{"formula": "thiospinel Co3S4", "case": "Ni substituting for Co (Ni_Co) (4-fold site), 16.7% Ni substitution", "xc": "DFT-PBEsol", "length of lattice vector a [Å]": 9.170, "average bond length at the dopant site (4 nearest neighbors) [Å]": 2.131, "atomic volume change ΔΩ/Ω0 [%]": 0.702}
{"formula": "In4Ga4SSe7", "sg": "Pm", "case": "Pb substituting for Ga (site 2 of 4), 12.5% Pb", "xc": "PBE+D3(BJ)", "length of lattice vector a [Å]": 6.769, "lattice constant b [Å]": 3.932, "length of lattice vector c [Å]": 16.36, "average bond length at the dopant site (4 nearest neighbors) [Å]": 2.809, "atomic volume change ΔΩ/Ω0 [%]": 2.566}
{"formula": "orthorhombic B2Os", "case": "C substituting for B (C_B), 6.25% C substitution", "xc": "DFT-r2SCAN", "length of lattice vector a [Å]": 2.876, "lattice constant b [Å]": 4.672, "length of lattice vector c [Å]": 4.093, "average bond length at the dopant site (3 nearest neighbors) [Å]": 1.804, "atomic volume change ΔΩ/Ω0 [%]": -0.326}
{"formula": "Sc2GaAlN4", "sg": "P3m1", "xc": "DFT-PBEsol", "length of lattice vector a [Å]": 3.319, "length of lattice vector c [Å]": 10.50, "ρ_calc [g/cc]": 4.022, "mean distance to the closest neighbouring atom [Å]": 1.975, "average distance d_avg from Ga to the 4 nearest atoms [Å]": 1.991}
{"formula": "AlC4SiTa6", "sg": "P-6m2", "xc": "DFT-PBEsol", "length of lattice vector a [Å]": 3.093, "length of lattice vector c [Å]": 18.60}
{"formula": "tetragonal WO3", "sg": "P4/ncc", "case": "Nb substituting for W, 1 in 8", "xc": "DFT-PBEsol", "length of lattice vector a [Å]": 5.360, "length of lattice vector c [Å]": 7.837, "average bond length at the dopant site (5 nearest neighbors) [Å]": 1.925, "atomic volume change ΔΩ/Ω0 [%]": 3.519}
{"formula": "K2TaNbO6", "sg": "Pm", "case": "Hf substituting for Nb, 1 in 4", "xc": "DFT-PBEsol", "length of lattice vector a [Å]": 4.002, "lattice constant b [Å]": 8.010, "length of lattice vector c [Å]": 4.016, "average bond length at the dopant site (6 nearest neighbors) [Å]": 2.067, "atomic volume change ΔΩ/Ω0 [%]": 1.174}
{"formula": "MgSSeZn", "sg": "R3m", "xc": "DFT-PBEsol", "length of lattice vector a [Å]": 3.984, "length of lattice vector c [Å]": 39.27, "ρ_calc [g/cc]": 3.704, "mean distance to the closest neighbouring atom [Å]": 2.406, "shortest interatomic distance [Å]": 2.324}
{"formula": "Ca2Pd2Ge", "sg": "Fdd2", "xc": "DFT-PBEsol", "length of lattice vector a [Å]": 9.842, "lattice constant b [Å]": 15.39, "length of lattice vector c [Å]": 5.540, "ρ_calc [g/cc]": 5.790, "mean distance to the closest neighbouring atom [Å]": 2.696, "shortest interatomic distance [Å]": 2.483}
{"formula": "MoN2Ti", "sg": "P6_3/mmc", "case": "In substituting for Mo (In_Mo), site fraction 1/8", "xc": "DFT-PBE", "length of lattice vector a [Å]": 2.888, "length of lattice vector c [Å]": 11.18, "average bond length at the dopant site (6 nearest neighbors) [Å]": 2.293, "atomic volume change ΔΩ/Ω0 [%]": 1.937}
{"formula": "NbWCSi", "sg": "Pmm2", "case": "As substituting for Si, 1 in 8", "xc": "DFT-PBEsol", "length of lattice vector a [Å]": 2.856, "lattice constant b [Å]": 2.873, "length of lattice vector c [Å]": 6.537, "average bond length at the dopant site (10 nearest neighbors) [Å]": 2.813, "atomic volume change ΔΩ/Ω0 [%]": 0.250}
{"formula": "Br3Cl3CsKPt", "sg": "R3m", "xc": "DFT-PBE", "length of lattice vector a [Å]": 7.485, "length of lattice vector c [Å]": 18.52}
{"formula": "C2MoSi", "sg": "P6_3mc", "xc": "DFT-PBEsol", "length of lattice vector a [Å]": 3.091, "length of lattice vector c [Å]": 11.12}
{"formula": "Te2W", "case": "sheet", "xc": "DFT-PBEsol", "length of lattice vector a [Å]": 3.495, "separation of the outermost nuclei along the surface normal [Å]": 3.622}
{"formula": "Ni2AuAlSb2", "sg": "R3m", "xc": "DFT-PBEsol", "length of lattice vector a [Å]": 4.160, "length of lattice vector c [Å]": 21.04}
{"formula": "Au3In", "sg": "Pmmn", "experiment": "a = 4.746, b = 5.864, c = 5.168 Å (X-ray diffraction, on the paper's own axes)", "xc": "DFT-PBEsol", "length of lattice vector a [Å]": 4.707, "lattice constant b [Å]": 5.911, "length of lattice vector c [Å]": 5.144, "ρ_calc [g/cc]": 16.38, "mean distance to the closest neighbouring atom [Å]": 2.905, "shortest interatomic distance [Å]": 2.902}
{"formula": "Al2C3Ti5", "sg": "R-3m", "case": "Nb substituting for Ti (Nb_Ti) (site 1 of 3), 20% Nb substitution", "xc": "DFT-PBE", "length of lattice vector a [Å]": 3.095, "length of lattice vector c [Å]": 48.71, "average bond length at the dopant site (6 nearest neighbors) [Å]": 2.248, "atomic volume change ΔΩ/Ω0 [%]": 1.712}
{"formula": "CsF6GeRb", "sg": "F-43m", "xc": "DFT-PBE", "length of lattice vector a [Å]": 8.987}
{"formula": "ZrTiO4", "sg": "C2/m", "experiment": "ZrTiO4 (orthorhombic, Pbcn): density = 5.15 g/cm³ (theoretical density from unit cell)", "xc": "DFT-PBEsol", "length of lattice vector a [Å]": 12.65, "lattice constant b [Å]": 3.854, "length of lattice vector c [Å]": 6.787, "ρ_calc [g/cc]": 4.249, "mean distance to the closest neighbouring atom [Å]": 1.909, "angle β between the conventional lattice vectors a and c [degrees]": 106.4}
{"formula": "wurtzite CdS", "sg": "P63mc", "case": "Al substituting for Cd, 1 in 18", "xc": "DFT-PBEsol", "length of lattice vector a [Å]": 4.107, "length of lattice vector c [Å]": 6.716, "average bond length at the dopant site (4 nearest neighbors) [Å]": 2.303, "atomic volume change ΔΩ/Ω0 [%]": -0.367}
{"formula": "cristobalite-type AlPO4", "sg": "I-4", "experiment": "AlPO4 (phase not stated): density = 2.59 g/cm³ (298 K, hexagonal)", "xc": "DFT-PBE", "length of lattice vector a [Å]": 5.079, "length of lattice vector c [Å]": 7.460, "ρ_calc [g/cc]": 2.104, "mean distance to the closest neighbouring atom [Å]": 1.578, "average distance d_avg from P to the 4 nearest atoms [Å]": 1.542}
{"formula": "MoN", "sg": "P6_3/mmc", "case": "C substituting for N (C_N), site fraction 1/16", "xc": "DFT-PBE", "length of lattice vector a [Å]": 2.864, "length of lattice vector c [Å]": 11.40, "average bond length at the dopant site (6 nearest neighbors) [Å]": 2.166, "atomic volume change ΔΩ/Ω0 [%]": 0.187}
{"formula": "MgTe2Zn", "sg": "P-4m2", "xc": "DFT-PBE", "length of lattice vector a [Å]": 4.472, "length of lattice vector c [Å]": 6.394}
{"formula": "TiSnS3Se", "sg": "P3m1", "xc": "PBE+D3(BJ)", "length of lattice vector a [Å]": 3.554, "length of lattice vector c [Å]": 11.69}